First-principles data

We ran rVV10 on triclinic divanadium pentoxide (V2O5) (P-1, #2) (uniaxial strain ∥ [100]: +1%) and found that its lowest optical phonon at the zone centre (negative if imaginary) is 73.44 cm⁻¹.

We ran PET-OMat-S (machine-learned potential) on rhombohedral AgAsBa2 (R3m, #160) (remark: without LO-TO splitting) and found that its top optical phonon is 127 cm⁻¹.

We ran r²SCAN+D3(BJ)-ATM on trigonal Cd2Mg3Te6Zn (P3m1, #156) and found that its hole mass (harmonic mean over directions) is 0.397 m_e.

We ran DFT (LDA) on rhombohedral In2Mg (R32, #155) (remark: doubtful) and found that its density of states within about 0.2 eV of the Fermi level is 0.375 states/eV per atom.

We ran DFT (LDA) on tetragonal Cu2O2Sr (I4_1/amd, #141) (uniaxial strain ∥ [110]: -1.6%) and found that its energy relative to the unstrained cell is 0.737 meV/atom and its uniaxial stress, positive in tension is -1.073 GPa.

When orthorhombic Cu2S3Si (Cmc2_1, #36) (-3% (001) biaxial strain) is calculated with PBE0-1/3, the theoretical band gap is 3.6 eV. Measurements on unstrained Cu2S3Si (Cc) find a band gap of 2.56 eV (powder).

When cubic AgFr2I6Mo (Fm-3m, #225) is calculated with optPBE-vdW (remark: without LO-TO splitting), the top optical phonon is 160 cm⁻¹.

We ran HISS+SOC on ZrGe (P63/mmc) and found that its density of states within about 0.2 eV of the Fermi level is 0.110 states/eV per atom.

We ran rVV10 on trigonal S5SeSnTi2 (P3m1, #156) and found that its bulk modulus is 40 GPa.

When tetragonal AgHg2InSe4 (I-42m, #121) is calculated with PET-OMAD-S (machine-learned potential), the shear modulus (Hill average) is 14.52 GPa, the Young's modulus (Hill average) is 39.81 GPa, the elastic constant C11 is 62.49 GPa, the elastic constant C12 is 46.58 GPa, the elastic constant C13 is 45.77 GPa and the elastic constant C33 is 60.65 GPa.

When monoclinic Br2CdCl2K2 (C2/m, #12) is calculated with vdW-DF2, the transverse speed of sound in a polycrystal is 1.656 km/s and the elastic Debye temperature is 173.0 K.

When monoclinic MgNaO2Rb (C2/c, #15) (+3% (001) biaxial strain) is calculated with evGW0@r²SCAN, the theoretical band gap is 5.1 eV.